Calculated properties

Compound, Space group, System, Method, Remark, Volume [Å³/atom], measured
BClBrI, #11, at 3 GPa, DFT-LDA, -, 24.3, -
AuPd3, #139, -, optB88-vdW, -, 15.9, -
Be7HgS5Se3, #156, -, GAM, -, 17.5, -
CuLa2C, #71, -, MACE-MPA-0 (machine-learned potential), -, 25.3, -
HfTeH2, R-3m, -, PET-OMAD-S+D3(BJ) (machine-learned potential), -, 13.1, -
AlN, Fm-3m, -2.4% biaxial strain in the (001) plane, WC, -, 8.1, unstrained AlN (P63mc): volume = 10.43 Å³/atom (diffraction)
ordered Al0.25Ga0.75OF, #156, -, r2SCAN+D3(BJ), -, 11.2, -
AlB2-type ZrB2, -, -, DFT (PBEsol), -, 10.0, volume = 10.18 Å³/atom (diffraction)
B2 AlPd, -, +2.4% biaxial strain in the (001) plane, r2SCAN+rVV10, "doubtful: the k-mesh, or the interpolation on it, may be too coarse", 14.3, -
LiNaH4O2BrI, #6, -, HSE06 hybrid DFT, -, 16.1, -
Al2GaBP4, #160, -, DFT (PBEsol), -, 18.1, -
Zr2Ta, #139, -, r2SCAN meta-GGA, -, 21.9, -
RuGe2, #12, at 5 GPa, r2SCAN meta-GGA, -, 15.1, -
D022 TaAl3, I4/mmm, -, r2SCAN meta-GGA, -, 15.6, "volume = 15.75 Å³/atom (293 K, diffraction)"
Fe4Al3Ge, P4/mmm, -, PET-OMat-S (machine-learned potential), -, 11.9, -
TaTiSi, #129, -, DFT (PBEsol), -, 16.2, -
NbO, #221, +0.5% uniaxial strain along [111], r2SCAN meta-GGA, -, 12.5, unstrained NbO (Pm-3m): volume = 12.44 Å³/atom (diffraction)
L12 Ir3Ta, -, at 2 GPa, PET-OMAD-S (machine-learned potential), -, 14.5, Ir3Ta (Pm-3m) at ambient pressure: volume = 14.67 Å³/atom (diffraction)
Ga2B2P3Sb, #160, -, DFT (PBEsol), -, 17.3, -
TaP, #189, -, r2SCAN meta-GGA, -, 17.9, -
VNaI3, #194, -, MACE-MPA-0 (machine-learned potential), not the ground state, 37.8, -
NiBaBr6, #166, -, HSE06 hybrid DFT, -, 31.4, -
2H-AlAgO2, -, -, PET-OMAD-S (machine-learned potential), -, 11.0, volume = 11.09 Å³/atom (diffraction)
CuAu, #221, -, MACE-MPA-0 (machine-learned potential), -, 15.1, CuAu (P4/mmm): volume = 14.39 Å³/atom (diffraction)